When ZnGaAlSiAs4 (space group I-4) is calculated with r2SCANh, the formation enthalpy is -0.43 eV atom⁻¹. When the (102) face of Ga4SnSb3 (gallium tin antimonide) (space group I-42m) is calculated with r2SCAN meta-GGA, the E_surf is 0.56 J m⁻². We ran r2SCAN+U on PbBiFeTiO6 (space group R3) and found that its volume per atom is 12.5 Å³/atom. We ran r2SCAN, from the optical spectrum on intermetallic SrCa2LaIr (space group Cmcm) and found that its conduction-electron plasma energy is 2.56 eV. When molybdenum monophosphide (space group P-6m2) is calculated with r2SCAN+D4, the volumetric mass density is 7.37 g/cm³, the formation energy with respect to competing phases is -119 meV atom⁻¹ and the density of states at the Fermi energy is 0.36 per eV per atom. Measurements on it find a density of 7.34 g/cm³ (hexagonal, 298 K). When the (101) face of MgCoIrS4 (magnesium cobalt iridium sulfide) (space group Imma) (non-spin-polarized) is calculated with r2SCAN meta-GGA, the E_surf is 1.16 J m⁻². We ran phonons at Γ and the response to a field (r2SCAN) on CuAu2TaTe4 (copper gold tantalum telluride) (space group P-42m) (temperature: 600, bands: hse06, carriers: electrons, doping: 19) and found that its DC dielectric constant specified in the AMSET settings is 9.7 and its effective PO phonon energy ħω_PO is 11 meV. When intermetallic FeCoNi2 (space group P4/mmm) is calculated with DFT (PBEsol), the electrical resistivity due to phonon scattering at room temperature along the least resistive direction is 1.97 uOhm cm, the mean current spin polarization ⟨P⟩ (e-ph scattering only) is 93 %, the magnitude of the mean phonon-limited current spin polarization is 93 % and the phonon-limited current spin polarization P, maximized over direction is 94 %. We ran r2SCAN+rVV10 on CaBeSi2 (calcium beryllium silicide) (space group Cmcm) (non-spin-polarized) and found that its formation enthalpy is -0.30 eV atom⁻¹. When the (10-12) surface of Rb2W3O9(TeO3) (space group P31c) is calculated with r2SCAN meta-GGA, the E_surf is 0.51 J m⁻². We ran r2SCAN, of the electrons alone, at long wavelengths on tungstic oxide (space group P2/c) and found that its Δn is 0.301 and its real part of the refractive index is 2.286. In the lab, WO3 (P21/c) shows a size of the birefringence of 0.42 (single crystal, 298 K, maximum birefringence, modified Chaulnes method) and a refractive index of 2.5 (single crystal, 298 K, mean of principal indices, modified Chaulnes method). When CuAl2-type dimanganese boride (double counting: fixed, bands: r2scan, kelvin: 600) is calculated with r2SCAN+DMFT at 600 K with a fixed double counting, the relative change in ρ at one-tenth of the assumed scattering rate is 65 %. When La2Ti4O11 (space group P63) is calculated with G0W0@r2SCAN, the theoretical Eg,dir − Eg (G0W0, no excitonic effects) is 0.11 eV. When intermetallic Hg2In3 (space group I4/mmm) is calculated with r2SCAN meta-GGA, the volume per atom is 25.5 Å³/atom. We ran HSE06 hybrid DFT on BaSrAuP (barium strontium gold phosphide) (space group F-43m) and found that its theoretical energy gap is 0.96 eV. We ran rev-vdW-DF2 on Na8Pd4TeS7 (space group Cm) and found that its volumetric mass density is 3.73 g/cm³ and its formation energy with respect to competing phases is 30 meV atom⁻¹. We ran r2SCAN meta-GGA on MgVO3 (magnesium vanadium oxide) (space group R3c) and found that its volume per atom is 9.8 Å³/atom. Experiment gives MgVO3 (Cmmm) a volume of 13.88 Å³/atom (diffraction). When wurtzite cadmium(II) selenide (temperature: 300) is calculated with r2SCAN+rVV10, the LTC in the direction of easiest heat flow at room temperature from the phonon Boltzmann equation at the r2SCAN level is 5.56 W/m·K, the r2SCAN-BTE orientationally averaged lattice thermal conductivity at room temperature in the isotopically pure limit is 5.31 W/m·K, the τ_4ph⁻¹/τ_tot⁻¹ for heat-carrying modes (r2SCAN-BTE, T = 300 K) is 44.8 %, the phonon mean free path at 50% cumulative lattice thermal conductivity at room temperature (BTE, r2SCAN) is 69.3 nm, the lattice thermal conductivity κa at room temperature from r2SCAN BTE calculations is 5.04 W/m·K and the κL along b at room temperature (r2SCAN, phonon BTE) is 5.04 W/m·K. Experimentally, it has a thermal conductivity of 6.2 W/(m K) (hexagonal, point group 6mm, single crystal, in the basal plane, 293 K). We ran r2SCAN meta-GGA on Pb4Sb3 (lead antimonide) (space group R-3m) and found that its RMS Fermi velocity vF,rms is 8.19 10⁵ m/s, its plasma frequency along the a axis is 5.09 eV, its intraband plasma frequency for b-axis polarisation is 5.09 eV and its Drude plasma frequency for E ∥ c is 3.35 eV. We ran r2SCAN meta-GGA on the (100) surface of PtTiO4 (space group Cmmm) and found that its E_surf is 1.48 J m⁻². When CdHfN2 (cadmium hafnium nitride) (space group P3m1) is calculated with r2SCAN meta-GGA, the formation enthalpy is -0.97 eV atom⁻¹. We ran HSE06 hybrid DFT on Si2ON2 (space group Aea2) and found that its theoretical smallest direct band-gap energy Eg,dir is 6.93 eV. We ran DFT (PBEsol) on K2HfTe2Cl (space group P-3m1) (wavelength: 555, thickness: 200) and found that its 555 nm reflectivity contrast between light polarizations is 18 points. We ran HSE06 hybrid DFT on Be2Si2C3 (space group I-4m2) and found that its theoretical energy gap is 1.49 eV. We ran HSE06 hybrid DFT on MgIn2P12N22 (space group C2/m) and found that its theoretical smallest direct band-gap energy Eg,dir is 4.38 eV, its volumetric mass density is 3.53 g/cm³ and its formation energy with respect to competing phases is 6 meV atom⁻¹. When NaLaZr2N4 (space group R-3m) (temperature: 300, bands: hse06, carriers: electrons, doping: 19) is calculated with AMSET without the carriers' screening of phonons (r2SCAN's bands fitted to HSE06's, with spin-orbit coupling), the AMSET-calculated electron mobility μe at room temperature is 48 cm²/(V s), the AMSET electron mobility along the second-best axis at room temperature is 56 cm²/(V s), the relative contribution of polar optical phonons to electron scattering in the pure crystal at room temperature is 78 %, the Fröhlich scattering rate for electrons in the pristine material at room temperature is 37.4 per ps, the AMSET-calculated mobility at room temperature for an electron concentration of 10¹⁹ cm⁻³ is 38 cm²/(V s) and the σ (AMSET, ne = 10¹⁹ cm⁻³, T = 300 K) is 60 S/cm. When Ti2ON (space group R-3m) is calculated with r2SCAN meta-GGA, the bulk modulus is 252 GPa. We ran r2SCAN+rVV10 on hafnium molybdate (space group R-3m) and found that its formation enthalpy is -2.50 eV atom⁻¹. When Mn10FeGe9N20 (space group I-4) (j: 1.1, double counting: fixed, bands: r2scan, kelvin: 600) is calculated with r2SCAN+DMFT at 600 K with J = 1.1 eV and a fixed double counting, the relative change in ρ at one-tenth of the assumed scattering rate is 4 %, the DMFT-calculated S²/ρ in the PM phase at 600 K is 1.1 μW/(cm K²) and the paramagnetic DMFT electronic thermal conductivity at 600 K is 0.3 W/m·K. When Cs4Cd2GeSiTe8 (space group Cc) is calculated with r2SCAN+rVV10, the shear modulus μ is 6 GPa and the modulus of elasticity is 15 GPa. We ran r2SCAN+U on La2Cu2O5 (space group P42/m) and found that its shear modulus μ is 53 GPa and its modulus of elasticity is 141 GPa. When intermetallic Re8RuOs (space group Amm2) is calculated with r2SCAN meta-GGA, the volume per atom is 14.5 Å³/atom.